Calculated properties

formula & space group & case & method & remark & calculated energy band gap [eV] & experiment \\
\hline
pyrite-type OsSe2 & - & -3.6% biaxial strain in the (001) plane & LDA & - & 0.00 & - \\
TaSe2 & - & 2D form, +3% uniaxial strain along a shortest lattice vector, other dimensions held & WC & - & 0.00 & - \\
Ga6P4SbAs & Pm & - & HSEsol & - & 1.28 & - \\
PtCo2NiSi8 & C2/m & - & r2SCAN & - & 0.00 & - \\
LaCu2Si2 & I4/mmm & - & MS2 & - & 0.00 & band gap 0 eV (ThCr2Si2 type, a metal, no gap) \\
LiNbO3 & C2/m & +2% biaxial strain in the (001) plane, other dimensions held & WC & - & 3.40 & unstrained LiNbO3 (R3c): optical gap 3.85 eV (optical absorption) \\
LaYO3 & P3m1 & +1.5% biaxial strain in the (10-10) plane & r2SCAN & - & 4.49 & - \\
InScN2 & R3m & - & PBEsol & - & 1.27 & - \\
In4Ga2P3As3 & Cm & +3% biaxial strain in the (001) plane & PBE & doubtful: the gap is so narrow that the bands may be crossed or inverted & 0.07 & - \\
ordered AlP0.5As0.5 & R3m & +4.5% biaxial strain in the (0001) plane, other dimensions held & RPBE & - & 1.39 & - \\
1:2 ordered perovskite Ba3MgNb2O9 & - & at 7.5 GPa & WC & - & 2.88 & - \\
HfWO4 & P4/mmm & +2% biaxial strain in the (110) plane & RPBE & - & 0.00 & - \\
LaSc2S4Br & P4/mmm & - & HSE06 & - & 1.52 & - \\
ordered Sr0.5Ca0.5HfO3 & Imm2 & - & HSE06@PBE & - & 5.95 & - \\
Ge3Si3N8 & R3 & - & HSE06@PBE & - & 4.44 & - \\
Sr2HfSnS6 & C2/m & at 1.5 GPa & HSE06@PBE & doubtful: the step to a band edge, which was taken from another method's bands, may not hold here & 0.92 & - \\
ordered Sn0.5Si0.5O2 & Cmmm & - & GW (G0W0@LDA) & - & 4.28 & - \\
CuPt-ordered In2PAs & R3m & - & PBEsol & doubtful: the gap is so narrow that the bands may be crossed or inverted & 0.04 & - \\
NiAu2Sn & F-43m & - & RPBE & - & 0.00 & - \\
SnGeSiN4 & Pm & -3.6% biaxial strain in the (100) plane & HSE06@PBE & - & 2.93 & - \\
HfZrN & Cmmm & -2.4% biaxial strain in the (100) plane & PBE & - & 0.00 & - \\
MgMnSe2 & P-4m2 & at 0.5 GPa & r2SCANh & - & 3.58 & - \\
RbFeTe2 & C2/c & -1.5% biaxial strain in the (100) plane & PBE & - & 0.29 & - \\
ordered Ge0.25Si0.75O2 & P-4 & +1% uniaxial strain along [100] & HSE06@PBE & - & 7.08 & - \\